Crystal; Space group; Case; Theory; Remark; Result; lab value
Ga6 O14 Sr4; R3; -; HSE06; -; volume 16.9 Å³ per atom; -
β-indium monoselenide; -; -; r2SCAN+rVV10; -; "density 5.44 g/cm³; energy above competing phases -41 meV/atom; cohesive energy 3.33 eV/atom"; density 5.55 g/cm³ (hexagonal)
B12 In2 Ti7; R-3m; -; r2SCAN; -; "elongation of the equilibrium shape 1; flatness of the equilibrium shape 8.44; share of the equilibrium shape on its main form of face 80 %; mean surface energy of the equilibrium shape 0.88 J/m²; sphericity of the equilibrium shape 0.49"; -
MnNi2; C2/m; (22-1) surface; r2SCAN; -; surface energy 2.15 J/m²; -
Ba1 La1 O8 Y4; Amm2; -; r2SCAN; -; bulk modulus 137 GPa; -
Bi4 Pt11 Sc2; Amm2; -; r2SCAN; -; bulk modulus 90 GPa; -
As1 B3 P2; P3m1; -; QSGW with the vertex; -; "band gap by QSGW with the vertex 1.87 eV; least direct gap by QSGW with the vertex 3.55 eV"; -
Bi2 Hg1 Ir9 Sn8; P-3m1; (0001) slab, another cut; r2SCAN; -; surface energy 0.21 J/m²; -
Ba3 In2 O6; R-3c; -; r2SCAN; -; formation energy -2.43 eV per atom; -
Er2O2Se; P-3m1; -; r2SCAN; 4f moments left out; magnetic moment 0.00 μB per atom; -
Al1 Au1 Hf1; F-43m; -; r2SCAN; -; calculated least direct gap 0.99 eV; -
Hg1 Pd1 Ti2; P4/nmm; -; r2SCAN; -; bulk modulus 117 GPa; -
Al1 Cu1 Ni2; P4/mmm; (2 2 1) slab, slab: large; RPBE; -; "adsorption energy of C by RPBE 1.99 eV; adsorption energy of O by RPBE -0.17 eV; adsorption energy of C less that of O by RPBE 2.17 eV"; -
Hf4GaGe; I422; (211) surface; r2SCAN; -; surface energy 2.03 J/m²; -
Pt1 Sn1 Te1; P2₁3; -; r2SCAN; -; formation energy -0.55 eV per atom; -
Pd4 Ti1 Zn3; P2₁; (1 0 0) slab; r2SCAN; -; surface energy 1.39 J/m²; -
Ce6 Ru1 Te2; P-62m; -; r2SCAN+rVV10; -; volume 27.9 Å³ per atom; -
Bi1 K3 O3; P2₁3; -; r2SCAN; -; formation energy -1.51 eV per atom; -
Al4 In1 N5; I-4; -; r2SCAN; -; bulk modulus 195 GPa; -
In1 Mg5 Pt1; P4/mmm; -; r2SCAN; -; magnetic moment 0.00 μB per atom; -
vanadium diboride; I4₁/amd; (1 1 2) slab; r2SCAN; -; surface energy 2.06 J/m²; -
Pd3 Te1; I4/mmm; -; r2SCAN; -; magnetic moment 0.00 μB per atom; -
magnesium dimolybdate; Pa-3; -; NEVPT2; -; "energy of Ni²⁺'s ³T2 band 1.05 eV; energy of Ni²⁺'s ³T1(F) band 1.77 eV; energy of Ni²⁺'s ³T1(P) band 3.39 eV"; -
Na2BeSiSe4; C2/c; -; r2SCAN; -; "shear modulus 14 GPa; Young's modulus 35 GPa"; -
CrB-type yttrium monosilicide; -; (0 1 0) slab; r2SCAN; -; adsorption energy of whole NH3 in r2SCAN -0.89 eV; -
X1-yttrium orthosilicate; -; -; HSE06; -; volume 12.5 Å³ per atom; Y2SiO5 (C2/c): volume 13.83 Å³/atom (diffraction)
Si1 Tc2 W1; Fm-3m; -; r2SCAN, at 300 K with vibrations; -; volume at 300 K with vibrations by r2SCAN 14.08 Å³ per atom; -
B6 F1 H1 N2 Sc6; R3m; -; r2SCAN; -; volume 10.8 Å³ per atom; -
BiScO2; R-3m; (01-12) surface; r2SCAN; -; adsorption energy of whole H2 in r2SCAN -0.10 eV; -
Co5Ni3B4; Amm2; -; r2SCAN; -; formation energy -0.20 eV per atom; -
Al4 Mg3 O9; P-1; -; HSE06; -; volume 9.4 Å³ per atom; -
Bi4 Ca1 O9; P-3; (0001) slab; r2SCAN+rVV10; -; "semilocal ionisation energy 7.53 eV; semilocal electron affinity 7.33 eV"; -